- GaAl5PAs5 (space group P3m1), +1.2% biaxial strain in the (0001) plane: DD-r2SCANH calculated energy gap 2.19 eV
- 4H-GaSe, +2% uniaxial strain along [1-100]: r2SCAN0 calculated energy gap 2.52 eV [experiment: GaSe (P63mc): band gap 3.5 eV (film, 1 layer, 77 K, scanning tunnelling spectroscopy)]
- cubic Rb₃As (space group Fm3̄m, cubic): HSE06 calculated energy gap 0.89 eV
- rhombohedral Pb₂Sn₂MgTe₅ (space group R3m, rhombohedral): HLE17 calculated energy gap 0.95 eV
- monoclinic BaSr₂Zn₃O₆ (space group C2, monoclinic), at 3 GPa: DD-r2SCANH calculated energy gap 5.15 eV
- orthorhombic Li₂Mg (space group Cmcm, orthorhombic): PBEsol calculated energy gap 0.00 eV
- tetragonal NbRhIr₂ (space group P4/mmm, tetragonal), on the lattice of NbRhCo2: rSCAN calculated energy gap 0.00 eV
- monoclinic ordered Hf₀.₂₅Ti₀.₂₅Zr₀.₅S₁.₅Se₀.₅ (space group Cm, monoclinic): optPBE-vdW calculated energy gap 0.48 eV
- MgOF (space group C2/m): HSE06 calculated energy gap 5.89 eV
- orthorhombic Nb₂Au₃ (space group Fmmm, orthorhombic): r2SCAN+SOC calculated energy gap 0.00 eV
- cubic Cs₃SeO₄F (space group P4̄3m, cubic): HSE06 calculated energy gap 5.92 eV
- tetragonal BaCuAlSi₂ (space group I4̄m2, tetragonal), +1.6% uniaxial strain along [001], other dimensions held: r²SCAN calculated energy gap 0.00 eV
- orthorhombic MgHg₂Se₂Te (space group Imm2, orthorhombic): HSE06 calculated energy gap 0.84 eV
- HfSnO4 (space group C2/c): HSE06 calculated energy gap 4.92 eV
- orthorhombic Mg₂GaAsN₄ (space group Pmn2₁, orthorhombic): PBEsol calculated energy gap 2.04 eV
- tetragonal Ca₂MgNP (space group P4/mmm, tetragonal): HSE06 calculated energy gap 0.33 eV
- La2TiTe (space group R-3m): HSE06 (remark: not the ground state) calculated energy gap 0.00 eV
- double perovskite Ba2CdWO6 (space group Fm-3m): HSE06 calculated energy gap 4.57 eV
- CsSnAlF6 (space group P1): HSE06 calculated energy gap 5.67 eV
- orthorhombic Cs₂ZnCl₃F₂ (space group Amm2, orthorhombic): optB88-vdW calculated energy gap 0.00 eV
- Rh2ZnSi2 (space group P4/mbm): HSE06 calculated energy gap 0.00 eV
- orthorhombic LaPrPt₁₀ (space group Immm, orthorhombic): HISS calculated energy gap 0.00 eV
- Ti4BN3 (space group Pm-3m), on the lattice of Hf4BN3: OFR2 calculated energy gap 0.00 eV
- trigonal HfSeTe (space group P3̄m1, trigonal): PBEsol calculated energy gap 0.00 eV